DFT results

At the rVV10 level, C3H12GaN in R3m shows a volume of 9.2 Å³ per atom. Experimentally, it has a volume of 9.78 Å³/atom (150 K, diffraction).
According to HSE06 hybrid DFT, tetragonal calcium titanate perovskite has a lattice constant a of 5.362 Å, a lattice constant c of 7.754 Å, a density of 4.051 g/cm³, a mean distance to the nearest neighbour of 2.039 Å, a shortest distance from Ca to its first shell of neighbours of 2.435 Å and a longest distance from Ca to its first shell of neighbours of 2.681 Å. As measured, it has a = 5.498, c = 7.783 Å (tetragonal I4/mcm, high-temperature phase, above 1498 K transition). As measured, CaTiO3 (perovskite, optically isometric) has a density of 4.05 g/cm³ (stabilised by a few per cent calcium aluminate in solid solution).
At the DFT (PBEsol) level, NiSi2 (nickel disilicide) in Fm-3m shows a volume of 13.1 Å³ per atom. In the lab, NiSi2 (Fm-3m) shows a volume of 13.17 Å³/atom (diffraction).
At the revTPSS level, SiC (silicon carbide) in P3m1 (-1% biaxial strain in the (11-20) plane) shows a hole mass (harmonic mean over directions) of 0.572 m_e. In experiments on unstrained SiC (α, P63mc), the hole mass is 1 m_e (weighted average).
According to LAK, Ag3LaGa2O6 in C2/m (+2% uniaxial strain along [100]) has a calculated band gap of 1.59 eV.
According to LAK, K2SiBr6 in I4/m has a volume of 30.0 Å³ per atom.
At the DFT (PBEsol) level, SrCu2O2 in I41/amd shows a calculated band gap of 1.70 eV. In experiments on it, the band gap is 3.3 eV.
At the DFT (PBEsol) level, CrFe2AuN in P4/mmm shows a density of 11.02 g/cm³, a mean distance to the nearest neighbour of 2.073 Å, a lattice constant a of 3.853 Å, a lattice constant c of 3.804 Å and a mean distance from the Fe site to its 2 nearest neighbours of 1.926 Å.
According to HSE06 hybrid DFT, InAl3Sb2As2 in R3m (-1.5% biaxial strain in the (0001) plane) has a volume of 26.7 Å³ per atom.
At the r2SCAN-L level, WPd2Se6 in C2/m (remark: doubtful: it includes the strain energy of another functional's geometry) shows an energy of formation of -0.23 eV per atom.
At the PET-OMat-S (machine-learned potential) level, FeCoCd in P63/mmc (remark: without LO-TO splitting) shows a top optical phonon of 242 cm⁻¹.
According to DFT (PBEsol), Zn4HfGeO8 in C2/m has a volume of 11.1 Å³ per atom.